{"formula": "Pb2AlNbO6 (lead aluminum niobium oxide)", "sg": "#225", "xc": "HSE06", "Poisson's ratio (Voigt–Reuss–Hill average)": 0.279, "speed of sound (longitudinal, polycrystalline) [km/s]": 6.063, "polycrystalline shear wave velocity [km/s]": 3.358, "Debye temperature Θ_D from the average sound velocity [K]": 486.7}
{"formula": "intermetallic La3FeIn", "sg": "#221", "xc": "r2SCAN", "ΔE_f [eV per atom]": -0.17}
{"formula": "Rb2MnF5 (rubidium manganese fluoride)", "sg": "#123", "case": "on the lattice of Cs2MnF5", "xc": "LDA+U", "highest spin moment of any atom [μ_B]": 3.738, "measured": "Rb2MnF5 (P4/mmm): ordered moment = 3.3 μB (for Mn, give or take 0.1, by neutron diffraction, on a powder)"}
{"formula": "MnSe", "sg": "P63/mmc", "xc": "PET-OMat-S (machine-learned potential)", "remark": "not the ground state", "ΔE_f [eV per atom]": -0.38, "measured": "MnSe (cubic, Fm-3m): formation enthalpy = -155.6 kJ/mol, or -0.8063 eV/atom (298 K)"}
{"formula": "SrAg2S2 (strontium silver sulfide)", "sg": "#141", "case": "+1.5% uniaxial strain along [100], other dimensions held", "xc": "PBEsol", "harmonic average of the effective mass of holes over crystal directions [m_e]": 0.423, "strain energy per atom [meV/atom]": 0.959, "tension-positive uniaxial stress [GPa]": 0.971}
{"formula": "ordered TlCuS0.5Te0.5", "sg": "#38", "xc": "PBE0", "calculated minimum direct energy gap [eV]": 1.573}
{"formula": "UNiSb2 (uranium nickel antimonide)", "sg": "#129", "xc": "LDA", "remark": "not the ground state", "near-Fermi-level density of states (DOS, window half-width ≈ 0.2 eV) [states/eV per atom]": 2.062, "spin polarisation in the vicinity of the Fermi level [%]": 74.05, "highest spin moment of any atom [μ_B]": 1.464}
{"formula": "Cd3ZnSe4", "sg": "R3m", "xc": "HSE06", "Debye temperature Θ_D from the average sound velocity [K]": 203.7}